Simulation summary

Formula; Symmetry; System; Theory; Remark; Result; lab value
AgCu; Pm-3m, cubic; -; optB88-vdW; -; "elastic tensor component C44 71.21 GPa; Poisson's ratio (Hill) 0.407"; -
NaK2Br3; I4/mmm; -; LDA; -; E_f -2.14 eV atom⁻¹; -
YZn2Si; Amm2, orthorhombic; -; r²SCAN; -; "mass density 5.749 g/cm³; mean nearest-neighbour (NN) spacing 2.603 Å; length of lattice vector a 6.423 Å; lattice constant b 4.321 Å; c-axis lattice parameter 10.31 Å; mean distance d_avg of the 5 nearest atoms from the Si site 2.627 Å"; -
RuAgBi2O6; R3, rhombohedral; -; HSEsol; doubtful; atomic volume 13.6 Å³/atom; -
ScHfMo4; F-43m; at 5 GPa; HISS; -; wavenumber of the lowest-lying optical phonon at the Brillouin zone centre (negative if imaginary) 152.3 cm⁻¹; -
MnP-type ZrTe; Pnma; -; SevenNet-l3i5 (machine-learned potential); -; atomic volume 24.9 Å³/atom; volume 24.20 Å³/atom (293 K, diffraction)
Zr2Rh6B; Fm-3m, cubic; -; HSE06; -; "density of electronic states g(E) within roughly 0.2 eV on either side of the Fermi level 0.496 states/eV per atom; Hill-averaged shear modulus G_H 114.3 GPa; modulus of elasticity (Hill average) 296.8 GPa; elastic tensor component C11 381.0 GPa; elastic tensor component C12 176.7 GPa; elastic tensor component C44 123.3 GPa"; -
MnIn; Pm-3m, cubic; -; HSE06; not the ground state; magnetization M 0.00 μB per atom; -